Calculated properties

With DFT-PBEsol, we obtain for PbTiTa2Se8 (Cm) (+0.8% biaxial strain in the (001) plane) an energy relative to the unstrained cell of 0.952 meV/atom and a mean in-plane stress, positive in tension of 0.810 GPa.

With r2SCAN+rVV10, we obtain for Lu2LaAlO6 (I4/m) (remark: doubtful) a hole mass (harmonic mean over directions) of 1.548 m_e.

With DFT-PBE, we obtain for MgCd2Zn3O6 (P3m1) (under biaxial strain of +2% in the (0001) plane) a hole mass (harmonic mean over directions) of 0.556 m_e.

With DFT-HSE06, we obtain for a 2D slab of GeSe (+0.75% in-plane biaxial strain) an ionization energy of 4.92 eV.

Calculations on InGaBiCl (P63mc) with AM05 (remark: doubtful: it includes the strain energy of another functional's geometry) yield a formation energy of -0.26 eV per atom.

Experiment gives LaIr5 (P6/mmm) a volume of 17.63 Å³/atom (diffraction). Calculations on LaIr5 (P6/mmm) with CHGNet 0.3.0 (machine-learned potential) yield a volume of 18.2 Å³ per atom.

Experimentally, NiCl2 (R-3m) has an ordered moment of 2.11 μB (for Ni). Calculations on CdCl2-type NiCl2 (R-3m) with DFT-HSE06 yield a largest spin moment on one atom of 1.686 μB.

Calculations on CuMnSb (I-4m2) (+2% biaxial strain in the (100) plane) with MACE-MPA-0 (machine-learned potential) yield a volume of 19.4 Å³ per atom.

Calculations on InAlS3 (Cm) (uniaxial strain ε = -1% along [010]) with TASK yield a calculated smallest direct gap of 2.836 eV.

As measured, WN (P-6m2) has a = 2.9 Å (hP2) and a density of 15940 kg/m³ (hexagonal). Calculations on hexagonal WN (P-6m2) with DFT-PBE yield a lattice constant a of 2.866 Å, a lattice constant c of 2.905 Å, a density of 15.89 g/cm³, a mean distance to the nearest neighbour of 2.202 Å, a shortest distance from W to its first shell of neighbours of 2.202 Å and a longest distance from W to its first shell of neighbours of 2.202 Å.

Calculations on Hg4S3Te (I-42m) (under biaxial strain of +2.4% in the (001) plane) with Stillinger-Weber (force field) yield an energy relative to the unstrained cell of 6.435 meV/atom and a mean in-plane stress, positive in tension of 1.561 GPa.

With DFT-PBEsol, we obtain for Sc2GaAl3N6 (Cm) (+2% [001] uniaxial strain, lateral dimensions fixed) a mean distance to the nearest neighbour of 1.936 Å, a shortest distance from Al to its first shell of neighbours of 1.866 Å and a longest distance from Al to its first shell of neighbours of 1.998 Å.

With MACE-MPA-0 (machine-learned potential), we obtain for RhPtPb4 (Cmme) (+2% [100] uniaxial strain, lateral dimensions fixed) an energy relative to the unstrained cell of 3.203 meV/atom and a uniaxial stress, positive in tension of 2.105 GPa.

Calculations on MgZnSeTe (R3m) with vdW-DF-cx (remark: without LO-TO splitting) yield a highest zone-center phonon of 279 cm⁻¹.

Calculations on SrAl2Ge2 (P-3m1) (on the lattice of SrAl2Si2) with DFT-PBE yield a density of states within about 0.2 eV of the Fermi level of 0.111 states/eV per atom, a Drude plasma energy (mean over directions) of 1.611 eV, a Drude plasma energy (in the basal plane) of 1.845 eV, a Drude plasma energy (along c) of 0.988 eV, a resistivity times mean free path, ρλ (mean over directions) of 92.47 10⁻¹⁶ Ω m² and a resistivity times mean free path, ρλ (in the basal plane) of 72.95 10⁻¹⁶ Ω m².

With DFT-PBEsol, we obtain for Rh2Co4CuAl7 (Amm2) a volume of 12.1 Å³ per atom.